When Ga5NSb4 (Imm2, #44) is calculated with r2SCAN meta-GGA, the density is 5.739 g/cm³, the mean distance to the nearest neighbour is 2.385 Å, the lattice constant a is 4.134 Å, the lattice constant b is 20.82 Å, the lattice constant c is 5.714 Å and the mean distance from the Sb site to its 4 nearest neighbours is 2.641 Å. As measured, Pd5Si (monoclinic, P21) has a density of 10.76 g/cm³ (calculated from X-ray cell). When Pd5Si (C2/m) is calculated with r2SCAN meta-GGA, the density is 10.60 g/cm³, the mean distance to the nearest neighbour is 2.464 Å, the lattice constant a is 8.918 Å, the lattice constant b is 4.208 Å, the lattice constant c is 5.376 Å and the β of the conventional cell is 119.5 °. When Co3Cu7 (Cm, #8) is calculated with DFT (PBEsol), the density is 9.331 g/cm³, the mean distance to the nearest neighbour is 2.454 Å, the lattice constant a is 15.40 Å, the lattice constant b is 2.488 Å, the lattice constant c is 5.956 Å and the β of the conventional cell is 104.2 °. We ran r2SCAN meta-GGA on Pd3Ga (P63/mmc, #194) and found that its density is 11.00 g/cm³, its mean distance to the nearest neighbour is 2.710 Å, its lattice constant a is 5.554 Å, its lattice constant c is 4.397 Å and its mean distance from the Ga site to its 12 nearest neighbours is 2.743 Å. We ran r2SCAN meta-GGA on Pt4SiGe3 (Pmm2, #25) and found that its density is 10.67 g/cm³, its mean distance to the nearest neighbour is 2.447 Å, its lattice constant a is 2.812 Å, its lattice constant b is 4.006 Å, its lattice constant c is 14.18 Å and its mean distance from the Pt site to its 4 nearest neighbours is 2.537 Å. We ran r2SCAN meta-GGA on Sr5Cu (P4/mmm) and found that its density is 3.082 g/cm³, its mean distance to the nearest neighbour is 3.670 Å, its lattice constant a is 3.995 Å, its lattice constant c is 16.93 Å and its mean distance from the Cu site to its 8 nearest neighbours is 3.345 Å. When ScBi (Pm-3m) is calculated with r2SCAN meta-GGA, the density is 8.220 g/cm³, the mean distance to the nearest neighbour is 3.218 Å, the lattice constant a is 3.716 Å and the mean distance from the Bi site to its 8 nearest neighbours is 3.218 Å. We ran r2SCAN meta-GGA on Nb2As2P (Cm, #8) and found that its density is 6.606 g/cm³, its mean distance to the nearest neighbour is 2.465 Å, its lattice constant a is 18.70 Å, its lattice constant b is 3.458 Å, its lattice constant c is 6.016 Å and its β of the conventional cell is 108.6 °. We ran DFT (PBEsol) on FeCoIn (I4mm, #107) and found that its density is 9.213 g/cm³, its mean distance to the nearest neighbour is 2.519 Å, its lattice constant a is 2.997 Å, its lattice constant c is 9.215 Å and its mean distance from the Fe site to its 4 nearest neighbours is 2.421 Å. We ran r2SCAN+D3(BJ) on TaSn2Se4Te2 (P3m1) and found that its density is 6.787 g/cm³, its mean distance to the nearest neighbour is 2.772 Å, its lattice constant a is 3.737 Å, its lattice constant c is 20.02 Å and its mean distance from the Sn site to its 6 nearest neighbours is 2.755 Å. When AgAlZrTe4 (I-4) is calculated with r2SCAN meta-GGA, the density is 4.999 g/cm³, the mean distance to the nearest neighbour is 2.677 Å, the lattice constant a is 6.354 Å, the lattice constant c is 12.12 Å and the mean distance from the Zr site to its 4 nearest neighbours is 2.766 Å. We ran r2SCAN meta-GGA on AsTe (Fm-3m, #225) (uniaxial strain ε = +1% along [001]) and found that its density is 6.496 g/cm³, its mean distance to the nearest neighbour is 2.947 Å, its shortest distance from As to its first shell of neighbours is 2.947 Å, its longest distance from As to its first shell of neighbours is 2.981 Å and its mean transverse strain is -0.175 %. When Sc2Au4Cd3 (P-3m1, #164) is calculated with r2SCAN meta-GGA, the density is 11.68 g/cm³, the mean distance to the nearest neighbour is 2.857 Å, the lattice constant a is 4.720 Å, the lattice constant c is 8.948 Å and the mean distance from the Sc site to its 14 nearest neighbours is 3.110 Å. When H3CdSBr3 (P1, #1) is calculated with rev-vdW-DF2, the density is 3.511 g/cm³, the mean distance to the nearest neighbour is 1.935 Å, the lattice constant a is 4.525 Å, the lattice constant b is 6.180 Å, the lattice constant c is 6.570 Å and the mean distance from the Br site to its 2 nearest neighbours is 2.472 Å. We ran r2SCAN meta-GGA on Yb4SiSe3 (Cmmm, #65) and found that its density is 8.024 g/cm³ and its mean distance to the nearest neighbour is 2.892 Å. We ran r2SCAN meta-GGA on Ti2RhNiAg2Al2 (Fmm2, #42) and found that its density is 7.262 g/cm³, its mean distance to the nearest neighbour is 2.571 Å, its lattice constant a is 8.640 Å, its lattice constant b is 8.686 Å and its lattice constant c is 12.85 Å. We ran r2SCAN meta-GGA on In2Ga2AsSb3 (R-3m, #166) and found that its density is 6.819 g/cm³, its mean distance to the nearest neighbour is 2.832 Å, its lattice constant a is 4.069 Å, its lattice constant c is 41.24 Å and its mean distance from the As site to its 6 nearest neighbours is 2.828 Å. When CsPCl6 (F-43m) is calculated with HSE06 hybrid DFT, the density is 2.198 g/cm³, the mean distance to the nearest neighbour is 2.344 Å, the lattice constant a is 10.44 Å and the mean distance from the P site to its 6 nearest neighbours is 2.148 Å. We ran r2SCAN+D3(BJ) on Tl3Ga3Se4Te2 (Cm) and found that its density is 6.477 g/cm³, its mean distance to the nearest neighbour is 2.555 Å, its lattice constant a is 16.94 Å, its lattice constant b is 4.041 Å, its lattice constant c is 12.52 Å and its β of the conventional cell is 123.6 °. We ran r2SCAN meta-GGA on Y3PdAg2 (P4/mmm, #123) and found that its density is 7.087 g/cm³, its mean distance to the nearest neighbour is 3.084 Å, its lattice constant a is 3.565 Å, its lattice constant c is 10.86 Å and its mean distance from the Ag site to its 14 nearest neighbours is 3.327 Å. When C2H10N2Te5 (P21212, #18) is calculated with r2SCAN+D3(BJ), the density is 4.094 g/cm³, the mean distance to the nearest neighbour is 1.396 Å, the lattice constant a is 12.28 Å, the lattice constant b is 12.50 Å, the lattice constant c is 3.699 Å and the mean distance from the Te site to its first shell of neighbours is 1.964 Å. Experimentally, UGa2 (P6/mmm) has a density of 10.3 g/cm³ (AlB2 type, 298 K, X-ray density, X-ray diffraction) and a = 4.21, c = 4.01 Å (AlB2 type). When UGa2 (P6/mmm, #191) is calculated with DFT (PBEsol) (remark: doubtful: the cell's symmetry or starting geometry may have kept it from a lower structure), the density is 11.64 g/cm³, the mean distance to the nearest neighbour is 2.747 Å, the lattice constant a is 4.692 Å, the lattice constant c is 2.824 Å and the mean distance from the Ga site to its 11 nearest neighbours is 2.919 Å. When TiS2 (P-3m1) is measured, the density is 3.21 g/cm³ (polycrystal) and a = 3.4 Å (powder X-ray diffraction). When 1T-titanium(IV) sulfide is calculated with r2SCAN+D3(BJ), the density is 3.261 g/cm³, the mean distance to the nearest neighbour is 2.416 Å, the lattice constant a is 3.404 Å, the lattice constant c is 5.683 Å and the mean distance from the Ti site to its 6 nearest neighbours is 2.416 Å. When Na4CdZnSn2 (C2/m, #12) is calculated with DFT (PBEsol), the density is 3.959 g/cm³, the mean distance to the nearest neighbour is 2.961 Å, the lattice constant a is 7.862 Å, the lattice constant b is 9.520 Å, the lattice constant c is 5.686 Å and the β of the conventional cell is 91.49 °. When Li3LaSb2 (P-3m1, #164) is calculated with DFT (PBEsol), the density is 4.996 g/cm³, the mean distance to the nearest neighbour is 2.849 Å, the lattice constant a is 4.590 Å, the lattice constant c is 7.345 Å and the mean distance from the La site to its 14 nearest neighbours is 3.514 Å. When PbSn2ZnSe4 (P4mm, #99) is calculated with r2SCAN meta-GGA, the density is 6.520 g/cm³, the mean distance to the nearest neighbour is 2.747 Å, the lattice constant a is 4.219 Å, the lattice constant c is 11.81 Å and the mean distance from the Se site to its 6 nearest neighbours is 2.978 Å. We ran DFT (PBEsol) on Li3Ge (Fm-3m, #225) and found that its density is 2.656 g/cm³. When CoAl2Ga2 (C2/m, #12) is calculated with r2SCAN meta-GGA, the density is 5.571 g/cm³, the mean distance to the nearest neighbour is 2.417 Å, the lattice constant a is 8.505 Å, the lattice constant b is 3.674 Å, the lattice constant c is 9.763 Å and the β of the conventional cell is 99.50 °. When Bi4SnS4 (C2/m, #12) is calculated with r2SCAN meta-GGA, the density is 6.581 g/cm³, the mean distance to the nearest neighbour is 2.755 Å, the lattice constant a is 14.31 Å, the lattice constant b is 4.175 Å, the lattice constant c is 10.70 Å and the β of the conventional cell is 121.2 °. Experiment gives InSb (F-43m) a density of 5.78 g/cm³ (300 K). We ran r2SCAN meta-GGA on indium(III) antimonide (InSb) (P-6m2, #187) and found that its density is 7.269 g/cm³ and its mean distance from the Sb site to its 12 nearest neighbours is 3.368 Å. We ran HSE06 hybrid DFT on HgAlInSe2Te2 (C2, #5) and found that its density is 5.761 g/cm³, its mean distance to the nearest neighbour is 2.551 Å, its lattice constant a is 8.444 Å, its lattice constant b is 11.83 Å, its lattice constant c is 6.033 Å and its β of the conventional cell is 133.7 °. When Pb3SnS4 (P4/mmm, #123) (ordered, space group P4/mmm) is calculated with r2SCAN meta-GGA, the density is 6.883 g/cm³ and the mean distance to the nearest neighbour is 2.947 Å.